Q: What does DD-RSH-CAM give for Mg<sub>3</sub>SSe<sub>2</sub> (Immm, #71) (under 5 GPa pressure)?
A: The computed band gap is 3.29 eV.

Q: What does HSE12s give for As<sub>3</sub>AuO<sub>8</sub> (C2/m, #12) (remark: doubtful)?
A: The hole mass (harmonic mean over directions) is 5.956 m_e.

Task: estimate the DFT (LDA) result for ordered In<sub>0.5</sub>Al<sub>0.5</sub>Sb<sub>0.25</sub>As<sub>0.75</sub> (P-4m2, #115).
Answer: volume 26.2 Å³/atom

Experimentally, AgTi2 (I4/mmm) has a formation enthalpy of -6.901 kJ/mol (powder, direct synthesis calorimetry).
Task: estimate the PET-OMAD-S (machine-learned potential) result for AgTi<sub>2</sub> (I4/mmm, #139).
Answer: energy of formation -0.08 eV/atom

Task: estimate the DFT-PBEsol result for BPPt<sub>4</sub> (P4/mmm, #123) (remark: without LO-TO splitting).
Answer: top optical phonon 422 cm-1

Task: estimate the TM result for Y2NBi (P4/nmm) (+2% biaxial strain in the (110) plane).
Answer: volume 23.8 Å³/atom

Q: What does PET-OMAD-S (machine-learned potential) give for ZnHg3S3Se (R3m)?
A: The bulk modulus is 58 GPa.

Q: What does WC give for PtRuScZr (F-43m, #216)?
A: The density of states within about 0.2 eV of the Fermi level is 0.750 states/eV per atom and the mean Fermi velocity is 4.455 10⁵ m/s.

Task: estimate the MACE-MPA-0 (machine-learned potential) result for ordered Mg<sub>0.2</sub>Hg<sub>0.2</sub>Zn<sub>0.6</sub>Se (R3m, #160) (remark: without LO-TO splitting).
Answer: top optical phonon 296 cm-1

As measured, InSb (F-43m) has a density of 5.79 g/cm³ (single crystal, 298 K). As measured, InSb (P63mc) has a = 4.571, c = 7.522 Å (nanostructure, X-ray diffraction).
Q: What does DFT-r2SCAN give for wurtzite indium monoantimonide?
A: The lattice constant a is 4.623 Å, the lattice constant c is 7.610 Å, the density is 5.578 g/cm³ and the mean distance to the nearest neighbour is 2.836 Å.

Task: estimate the DFT-r2SCAN result for ordered Ga<sub>0.5</sub>Al<sub>0.5</sub>P<sub>0.75</sub>As<sub>0.25</sub> (R3m, #160).
Answer: energy of formation -0.60 eV/atom

Task: estimate the optB88-vdW result for ordered Ta<sub>0.5</sub>Nb<sub>0.5</sub>N (Amm2, #38).
Answer: density of states within about 0.4 eV of the Fermi level 0.203 states/eV per atom and energy of mixing from NbN and TaN in the P63/mmc structure -6.978 meV/atom

Task: estimate the DFT (LDA) result for LuNb<sub>2</sub>O<sub>8</sub>Sc (I-4m2, #119).
Answer: energy of formation -3.33 eV/atom

Q: What does DFT-HSE06 give for AgH<sub>6</sub>Rb<sub>2</sub>Rh (P-3m1, #164)?
A: The lattice constant a is 6.031 Å, the lattice constant c is 5.343 Å, the density is 3.826 g/cm³ and the mean distance to the nearest neighbour is 1.985 Å.

Q: What does SevenNet-0 (machine-learned potential) give for HfCuRhIn (F-43m)?
A: The shear modulus (Hill average) is 14.53 GPa, the Young's modulus (Hill average) is 42.31 GPa, the elastic constant C11 is 160.5 GPa, the elastic constant C12 is 157.7 GPa, the elastic constant C44 is 41.82 GPa and the Poisson's ratio (Hill average) is 0.456.

Task: estimate the DFT-PBEsol result for BiKSe<sub>2</sub> (R3m, #160) (under 1.5 GPa pressure).
Answer: static permittivity 27.4

Q: What does DFT-PBEsol give for Ge<sub>3</sub>O<sub>8</sub>Zn<sub>2</sub> (C2/m, #12) (remark: doubtful)?
A: The hole mass (harmonic mean over directions) is 1.587 m_e.

Q: What does BLYP+D3 give for Br<sub>2</sub>Cs<sub>2</sub>ORb<sub>2</sub> (I4/mmm, #139)?
A: The volume is 42.0 Å³/atom.

Task: estimate the DFT-r2SCAN result for Sc2InAlN4 (P3m1).
Answer: hole mass (harmonic mean over directions) 0.632 m_e

Task: estimate the DFT-r2SCAN result for Ca4Mg2Sb3As (Cm).
Answer: density 3.689 g/cm³, mean distance to the nearest neighbour 2.882 Å, lattice constant a 16.93 Å, lattice constant b 4.513 Å, lattice constant c 7.645 Å and β of the conventional cell 90.31 °

Q: What does r²SCAN+rVV10 give for Al<sub>3</sub>CuRu<sub>2</sub> (Cmmm, #65)?
A: The density of states within about 0.2 eV of the Fermi level is 0.297 states/eV per atom.

Q: What does SevenNet-0 (machine-learned potential) give for CdPbS<sub>2</sub> (P4/mmm, #123) (remark: without LO-TO splitting)?
A: The top optical phonon is 168 cm-1.

Task: estimate the optB88-vdW result for Mg2Sn3S3Se2 (R-3m).
Answer: computed band gap 0.22 eV

Task: estimate the optB88-vdW result for MoCu2Ag (P4/mmm) (on the lattice of MoPt2Ag).
Answer: density of states within about 0.2 eV of the Fermi level 0.622 states/eV per atom and mean Fermi velocity 4.308 10⁵ m/s